First-principles data

According to PBEsol, the Ga2AlPAs2 (100) surface (I-4m2) (thickness t = 4.0 Å) has an ionization potential of 5.43 eV.
According to PBEsol, HfTiN2 (Pmmn) has a calculated band gap of 0.00 eV.
At the LDA level, indium bismuthide (Immm) shows a calculated band gap of 0.00 eV.
According to PBEsol, nitrogen substituting for carbon (site 6 of 8) in HfSiC2 (P1) (1 in every 16 substituted) has a calculated widest gap near the Fermi level of 0.638 eV and a calculated gap between filled and empty levels of 0.000 eV.
At the PET-OMAD-S (machine-learned potential) level, rhombohedral antimony shows a volume of 29.8 Å³ per atom. In the lab, Sb (R-3m) shows a volume of 29.96 Å³/atom (4 K, diffraction).
According to r²SCAN, a neutral copper vacancy in Cu2InGaO4 (C2/m) (relative to the pure elements, supercell of 32 atoms) has a formation energy of 1.14 eV.
According to r²SCAN, the InGaAlAs3 (11-20) surface (P3m1) (thickness t = 6.2 Å) has an ionization potential of 5.37 eV.
According to r²SCAN, a neutral phosphorus vacancy (next to 1 Al and 3 Ga) in Ga3AlP4 (Amm2) (relative to the pure elements, supercell of 32 atoms) (remark: doubtful: it includes the strain energy of another functional's geometry) has a formation energy of 4.17 eV.
According to LDA (VWN)+SOC, a free-standing 2D crystal of 1T-titanium diselenide (number of layers: 2) has a density of states within about 0.2 eV of the Fermi level of 0.312 states/eV per atom.
According to PBEsol, the Ni3In2Bi2 (001) surface (C2/m) (thickness t = 5.1 Å) has a surface energy of 0.52 J/m².
According to rev-vdW-DF2, yttrium substituting for zirconium in D023 zirconium trialuminide (I4/mmm) (with 25% yttrium) has a density of states within about 0.4 eV of the Fermi level of 0.285 states/eV per atom.
According to r²SCAN, K2NaSbS4 (I-42m) has a formation energy of -1.05 eV per atom.
According to PBEsol, ZrTi2N3 (I4/mmm) has a lattice constant a of 3.079 Å, a lattice constant c of 13.02 Å, a density of 6.162 g/cm³, a mean distance to the nearest neighbour of 2.086 Å and a shortest distance between two atoms of 2.041 Å.
At the PBEsol level, a neutral Be-on-Ta antisite in BeTa2 (I4/mcm) (24-atom cell) shows a mean outward shift of the defect site's first shell of neighbours of 0.002 Å and a largest shift of a host atom of 0.127 Å.
At the PBE level, mercury substituting for silver in rock-salt silver chloride (with 12.5% mercury) shows a calculated gap between filled and empty levels of 0.000 eV.
According to r²SCAN, Ni2Cu3 (C2/m) has a shortest distance between two atoms of 2.478 Å.